DFT results

According to r2SCAN, tetragonal CaSiN₂ (P4/nmm, No. 129) has a median energy of optical transitions of 8.437 eV.

According to r2SCAN, rhombohedral BaNiCu₂ (R3m, No. 160) (+1% biaxial strain in the (0001) plane) has a DOS within ~0.2 eV of EF of 0.545 states/eV per atom, a mean Fermi velocity ⟨vF⟩ of 5.133 10⁵ m/s, a strain energy Es of 2.038 meV/atom and a mean in-plane stress σ∥ (positive = tensile) of 1.766 GPa.

According to r2SCAN, CoAlCl6 (C2/m) (remark: doubtful: it includes the strain energy of another functional's geometry) has a total energy with respect to the C2-ordered phase of -0.338 meV/atom.

According to r2SCAN, tetragonal Ba₄AsTe₂Br (I4/mmm, No. 139) (on the lattice of Ba4SbTe2Br) has a bulk elastic modulus of 24 GPa.

According to PBEsol, tetragonal LaB₆ (P4/mmm, No. 123) (on the lattice of PuB6) has a mean nearest-neighbour distance of 1.819 angstrom and an avg. NN distance at the La site (24 neighbors) of 2.994 angstrom.

At the r2SCAN level, CsSiS3 (P-1) shows a ΔEf of -1.01 eV atom⁻¹.

At the rev-vdW-DF2 level, trigonal GeAs₄STe₆ (P3̄m1, No. 164) (+1.5% biaxial strain in the (0001) plane) shows a strain energy Es of 3.196 meV/atom and a mean in-plane stress σ∥ (positive = tensile) of 1.266 GPa.

According to PET-OMAD-S (machine-learned potential), tetragonal Au₂CuIn (P4/mmm, No. 123) has a bulk elastic modulus of 112 GPa.

According to HSEsol, trigonal Zr₂PdLi₃Al₂ (P3m1, No. 156) (on the lattice of Zr2PdCu3Al2) has a DOS within ~0.2 eV of EF of 0.480 states/eV per atom.

According to PBEsol, hexagonal MoSe₂ (P6̄m2, No. 187) has an average electron effective mass of 0.65 m₀. When MoSe2 (1H monolayer, P63/mmc) is measured, the electron mass is 0.8 m_e (monolayer, temperature dependence of Shubnikov-de Haas oscillation amplitude).

At the HSE06 level, trigonal Ga₅AlP₄Sb₂ (P3m1, No. 156) shows a theoretical band gap of 0.16 eV.

According to WC, tetragonal Mn₃Ag₂ (I4/mmm, No. 139) has a DOS within ~0.2 eV of EF of 0.905 states/eV per atom, a spin polarization near the Fermi level of -43.48 % and a largest on-site spin moment of 3.639 Bohr magnetons.